With MACE-MPA-0 (machine-learned potential), we obtain for rhombohedral GaB12C2 [R-3m] (uniaxial strain ∥ [0001]: -1.2%) a volume of 7.7 Å3/atom.
Calculations on K2PtC2 [P-3m1] (+1% uniaxial strain along [11-20]) with r2SCAN meta-GGA yield a volume of 23.8 Å3/atom.
Calculations on WC-type vanadium carbide (-1% (0001) biaxial strain) with r2SCAN meta-GGA yield a volume of 9.1 Å3/atom. In experiments on unstrained VC (Fm-3m), the volume is 9.14 Å³/atom (diffraction).
With DFT (PBEsol), we obtain for monoclinic ordered Ge0.125Si0.875 [Cm] a volume of 20.3 Å3/atom.
With r²SCAN+rVV10, we obtain for cubic tin selenide (SnSe) [F-43m] a volume of 37.3 Å3/atom. Measurements on SnSe (Fm-3m) find a volume of 27.27 Å³/atom (diffraction).
Calculations on B2 YIr with r2SCAN meta-GGA yield a volume of 20.0 Å3/atom. In the lab, it shows a volume of 19.65 Å³/atom (diffraction).
Calculations on Pb2BiNbO6 [P4/mmm] with DFT (PBE) yield a volume of 15.9 Å3/atom.
With PET-OMAD-S+D3(BJ) (machine-learned potential), we obtain for cubic tin nitride (Sn3N4) [I-43d] a volume of 14.3 Å3/atom.
Calculations on GaAlAs2 [R3m] (-0.8% biaxial strain in the (0001) plane) with DFT (PBEsol) yield a volume of 22.5 Å3/atom.
Calculations on tetragonal Fe2PtPd [P4/mmm] with EAM (force field) yield a volume of 13.1 Å3/atom.
Calculations on monoclinic Cs6ZnSnSe6 [Cm] with DFT (PBE) yield a volume of 42.3 Å3/atom.
With PET-OMat-S (machine-learned potential), we obtain for hcp cadmium [P63/mmc] (at p = 4 GPa) a volume of 20.9 Å3/atom. In experiments on Cd (P63/mmc) at ambient pressure, the volume is 21.59 Å³/atom (diffraction).
With BLYP+D3(BJ), we obtain for zinc-blende aluminum phosphide [F-43m] (uniaxial strain ∥ [001]: +1.5%) a volume of 20.6 Å3/atom.
With DFT (PBE), we obtain for WSe3 [P6/mmm] a volume of 33.0 Å3/atom.
With PET-OMAD-S (machine-learned potential), we obtain for rhombohedral zinc silicon nitride (ZnSiN2) [R3m] (-3% (10-10) biaxial strain) a volume of 10.1 Å3/atom.
With DFT-LDA, we obtain for LuZn3PAs2 [P-6m2] (+0.5% uniaxial strain along [0001]) a volume of 23.7 Å3/atom.
With r2SCAN meta-GGA, we obtain for trigonal tin dioxide (SnO2) [P3221] (at p = 16 GPa) a volume of 11.0 Å3/atom. Experiment gives SnO2 (P42/mnm) at ambient pressure a volume of 11.91 Å³/atom (diffraction).
With DFT (PBEsol), we obtain for hexagonal Ag2V3S6Te [P-62m] (uniaxial strain ∥ [1-100]: -2.4%) a volume of 16.7 Å3/atom. When unstrained Ag2V3S6Te (P-62m) is measured, the volume is 17.74 Å³/atom (293 K, diffraction).
Calculations on corundum-type indium oxide (+1% (11-20) biaxial strain) with DFT (PBEsol) yield a volume of 12.9 Å3/atom. Experiment gives unstrained In2O3 (R-3c) a volume of 12.61 Å³/atom (diffraction).
With DFT (PBEsol), we obtain for cubic LaCuO3 [Pm-3m] (P4/mmm starting geometry) a volume of 11.2 Å3/atom. As measured, LaCuO3 (P4/mmm) has a volume of 11.59 Å³/atom (diffraction).
With rev-vdW-DF2, we obtain for MoReSe4 [Cm] a volume of 20.3 Å3/atom.
With CHGNet 0.3.0 (machine-learned potential), we obtain for CsCl-type ZrRu a volume of 17.6 Å3/atom. As measured, ZrRu (Pm-3m) has a volume of 17.16 Å³/atom (diffraction).
Calculations on hexagonal diamond Si [P63/mmc] with EDIP (force field) yield a volume of 20.0 Å3/atom. Experimentally, Si (Fd-3m) has a volume of 20.02 Å³/atom (298 K, diffraction).
With MACE-MPA-0 (machine-learned potential), we obtain for hexagonal Pt2Si3 [P63/mmc] (+0.8% (0001) biaxial strain) a volume of 16.2 Å3/atom.